DFT results

[r²SCAN] ordered Sn0.2Ge0.1Si0.7 (Imm2, #44): E_f = 0.10 eV per atom
[optB88-vdW] In4Al3P6Sb (Cm, #8) (remark: doubtful: it includes the strain energy of another functional's geometry): E_f = -0.37 eV per atom
[MACE-MPA-0 (machine-learned potential)] ZnSc2InN (P4/mmm, #123), on the lattice of MgSc2InN: lowest ω_opt(Γ) (< 0 if imaginary) = -78.20 cm⁻¹
[PET-OMAD-S (machine-learned potential)] Ti2V3C4 (C2/m, #12), at 8 GPa: lowest ω_opt(Γ) (< 0 if imaginary) = 212.0 cm⁻¹
[PBEsol] Cd4Se3O (Cm, #8): polycrystalline shear modulus in the Voigt-Reuss-Hill approximation = 11.41 GPa, Young's modulus (Voigt–Reuss–Hill average) = 31.66 GPa, maximum zone-centre vibrational frequency of the computational cell = 384.0 cm⁻¹, mixing enthalpy with respect to P63mc CdSe and P63mc CdO = 74.01 meV/atom, Poisson's ratio (Voigt–Reuss–Hill average) = 0.388, isotropic aggregate VP = 3.241 km/s
[PBEsol] ZnHfO3 (R-3, #148): elastic stiffness c33 = 222.5 GPa, elastic stiffness c44 = 26.69 GPa, Poisson's ratio (Voigt–Reuss–Hill average) = 0.391, isotropic aggregate VP = 5.119 km/s, aggregate shear-wave velocity VS = 2.169 km/s, ΘD (elastic) = 323.9 K
[r²SCAN] CaTi2O4-type magnesium aluminate: mass density = 3.962 g/cm³, mean NN distance = 1.899 Å, lattice constant a = 2.775 Å, length of lattice vector b = 9.170 Å, lattice parameter c = 9.372 Å, shortest distance between aluminum and a neighbouring atom = 1.836 Å; vs experiment: a = 2.79, b = 9.213, c = 9.397 Å (single crystal, single-crystal X-ray diffraction, on the paper's own axes); MgAl2O4 (spinel, Fd-3m): density 3.6 g/cm³ (296 K)
[PBEsol] GaPS2TeSe (P1, #1): aggregate shear-wave velocity VS = 1.833 km/s, ΘD (elastic) = 205.8 K
[r²SCAN] Zr2S (P6_3/mmc, #194), +1.5% uniaxial strain along [0001], other dimensions held: lowest ω_opt(Γ) (< 0 if imaginary) = 83.55 cm⁻¹
[TM] ordered In0.5Al2.5N2P (R3, #146): CBM effective mass = 0.26 m₀
[PBEsol] TaMoAu (Cmmm, #65): DOS within ~0.4 eV of EF = 0.664 states/eV per atom, polycrystalline shear modulus in the Voigt-Reuss-Hill approximation = 63.21 GPa, Young's modulus (Voigt–Reuss–Hill average) = 173.8 GPa, maximum zone-centre vibrational frequency of the computational cell = 232.6 cm⁻¹, Poisson's ratio (Voigt–Reuss–Hill average) = 0.374, isotropic aggregate VP = 4.441 km/s
[HSEsol] ZrPtSn (F-43m): calculated Eg (direct) = 2.145 eV